With rVV10, we obtain for HfZrPtS6 (Cm) a cell volume per atom of 21.7 Å³/atom.
Calculations on CuPd$_{2}$Sn (No. 123) with PBEsol yield a cell volume per atom of 15.1 Å³/atom.
Calculations on Sn$_{3}$CuAgAu$_{7}$ (No. 44) with MACE-MPA-0 (machine-learned potential) yield a cell volume per atom of 19.1 Å³/atom.
In the lab, C11H17NO3 (P1) at ambient pressure shows a volume of 8.79 Å³/atom (150 K, diffraction). With PET-MAD-S 1.6+D3(BJ) (machine-learned potential), we obtain for C$_{11}$H$_{17}$NO$_{3}$ (No. 1) (2 GPa) a cell volume per atom of 7.4 Å³/atom.
With PET-OMat-S (machine-learned potential), we obtain for TaNi4Al3 (P4/mmm) a cell volume per atom of 12.6 Å³/atom.
With HSE06, we obtain for Cd$_{4}$HgSSe$_{4}$ (No. 160) a cell volume per atom of 28.4 Å³/atom.
With PET-OMAD-S (machine-learned potential), we obtain for V$_{2}$HfC$_{2}$ (No. 12) (C2/m configuration) a cell volume per atom of 11.6 Å³/atom.
Calculations on AlTi4Mo5 (P4/mmm) with PET-OMAD-S (machine-learned potential) yield a cell volume per atom of 15.3 Å³/atom.
With HSE06, we obtain for Al$_{4}$Ga$_{2}$P$_{5}$As (No. 156) a cell volume per atom of 20.8 Å³/atom.
With r²SCAN+D3(BJ), we obtain for SiCl$_{3}$ (No. 148) a cell volume per atom of 28.3 Å³/atom.
Calculations on Hg$_{3}$PbSe$_{3}$Te (No. 25) with r2SCAN yield a cell volume per atom of 33.5 Å³/atom.
When unstrained CaCd2P2 (P-3m1) is measured, the volume is 22.28 Å³/atom (diffraction). Calculations on CaCd2P2 (P-3m1) (+2% biaxial strain in the (0001) plane) with LDA yield a cell volume per atom of 21.5 Å³/atom.
Calculations on SnBa$_{5}$S$_{6}$ (No. 12) (+1.5% isotropic strain within the (100) plane) with r2SCAN yield a cell volume per atom of 32.2 Å³/atom.
With PET-OMat-S (machine-learned potential), we obtain for ordered GaP$_{0.2}$As$_{0.8}$ (No. 44) a cell volume per atom of 23.2 Å³/atom.
With LDA, we obtain for ScCsS$_{2}$ (No. 194) a cell volume per atom of 23.9 Å³/atom.
Calculations on zinc-blende SiGe (F-43m) (-2.4% uniaxial strain along [001]) with Tersoff (force field) yield a cell volume per atom of 21.1 Å³/atom.
Calculations on SnTiBa$_{2}$O$_{6}$ (No. 123) (+1.5% uniaxial deformation along [001]) with PBEsol yield a cell volume per atom of 13.4 Å³/atom.
Experimentally, LuSF (R-3m) has a volume of 18.72 Å³/atom (diffraction). With PBEsol, we obtain for LuSF (No. 129) a cell volume per atom of 15.0 Å³/atom.
With PBEsol, we obtain for TaZrSc$_{2}$N$_{4}$ (No. 10) (+2.25% uniaxial deformation along [001]) a cell volume per atom of 11.2 Å³/atom.
Calculations on V4RhPt (F-43m) with PET-OMat-S (machine-learned potential) yield a cell volume per atom of 13.6 Å³/atom.
In experiments on Zn3P2 (P42/nmc), the volume is 18.59 Å³/atom (diffraction). Calculations on trizinc diphosphide (No. 167) with PBEsol yield a cell volume per atom of 16.4 Å³/atom.
Calculations on TiNbAlC (P-3m1) (P-3m1 order with 0% unlike pairs) with SevenNet-0 (machine-learned potential) yield a cell volume per atom of 14.4 Å³/atom.
Experiment gives Fe3Ga (Pm-3m) a volume of 12.67 Å³/atom (diffraction). With PBEsol, we obtain for Fe3Ga (Immm) a cell volume per atom of 11.8 Å³/atom.
Calculations on PtPdY$_{3}$La$_{2}$ (No. 2) (-0.75% isotropic strain within the (001) plane) with r2SCAN yield a cell volume per atom of 28.3 Å³/atom.